Calculated properties

| crystal | space group | case | method | remark | calculated electronic band gap [eV] | experimental value |
|---|---|---|---|---|---|---|
| zinc blende BN | - | [001] axis strained by +2%, remaining dimensions unchanged | ωB97X | - | 10.98 | unstrained BN (cubic, F-43m): band gap 6.0 eV |
| As2Ge2NbTi | P4mm, tetragonal | - | rev-vdW-DF2 | - | 0.00 | - |
| S2Sb2Se | R-3m, rhombohedral | P = 1 GPa | r2SCANh | - | 1.00 | S2Sb2Se (alloy, Pnma): band gap 1.42 eV (film, optical transmission) |
| Ga2LuPd2 | I4/mmm, tetragonal | - | HSE06 | - | 0.00 | - |
| C38-type AlGeMn | - | P = 5 GPa | HSE06 | - | 0.00 | AlGeMn (P4/nmm) at ambient pressure: band gap 0 eV (metallic, no gap) |
| CsKRb2Br4F4 | Amm2 | - | LDA | - | 1.96 | - |
| N3Rb | R-3m, rhombohedral | - | GGA-PBEsol | - | 4.12 | - |
| tetragonal SiS2 | I-42d | -1.5% uniaxial strain along [001] | GGA-PBEsol | - | 2.90 | - |
| F4O2Rb2Se | I4/m, tetragonal | constrained to the Rb2TeO2F4 lattice | HSE06 | - | 5.35 | - |
| Cu2NaSe2Tl | P-3m1, trigonal | constrained to the KNaCu2Se2 lattice | HSE06 | - | 1.01 | - |
| MoN2 | P-6m2, hexagonal | +0.75% (0001) biaxial strain | M11 | - | 5.06 | - |
| CdMg3O4 | R-3m, rhombohedral | - | DD-RSH-CAM | - | 5.53 | - |
| Cs2LiSb | F-43m, cubic | - | DD-RSH-CAM | - | 1.46 | - |
| Ga2In2N5Sb | R3m, rhombohedral | - | HSE06 | - | 0.00 | - |
| CdSe7Y4 | Cm, monoclinic | - | HSE06 | - | 1.52 | - |
| Al2Cu2S3Se | Pm, monoclinic | - | HSE06 | - | 3.86 | - |
| ZnBiS2Cl | C2/m | - | HSE06 | - | 3.00 | - |
| O6SeTe | R-3, rhombohedral | [0001] axis strained by +2.4%, remaining dimensions unchanged | GGA-PBEsol | - | 0.86 | - |
| LiZrRhGe | F-43m | - | HSE06 | - | 2.12 | - |
| CaCuIn2 | Cmcm | - | HSE06 | - | 0.00 | - |
| BGa3P3Sb | Amm2, orthorhombic | - | GGA-PBEsol | - | 0.00 | - |
| MgTe | R-3m | - | HSE06+D3 | - | 2.86 | MgTe (zincblende, F-43m): band gap 3.4 eV (direct, low temperature) |
| AsGaIn5P5 | P3m1, trigonal | -1% (11-20) biaxial strain | HSE06 | - | 0.93 | - |
| BaMgAu2 | R-3m | - | GGA-PBEsol | - | 0.00 | - |
| MgZrTa | Cmme | - | WC | - | 0.00 | - |
| HgZn4STe4 | I-4 | - | PBE0-1/3 | - | 2.94 | - |
| GeN2OTi | Cc, monoclinic | - | DD-PBE0 | - | 4.43 | - |
| AuIn2Rh | P4/mmm, tetragonal | constrained to the IrRhIn2 lattice | r2SCAN+rVV10+SOC | - | 0.00 | - |
| BaIrO6Si | P312, trigonal | -2% uniaxial deformation along [11-20] | HSE06 | doubtful | 0.98 | - |
| As2InP2Sb3 | Cm, monoclinic | - | r²SCAN | doubtful: it relaxed to a cell whose proportions differ from the given one's by over 8% | 0.06 | - |
| BaSrAsBr | R3m | - | DSH | - | 2.58 | - |
| AlAsSi | Cm, monoclinic | - | SOGGA | - | 0.86 | - |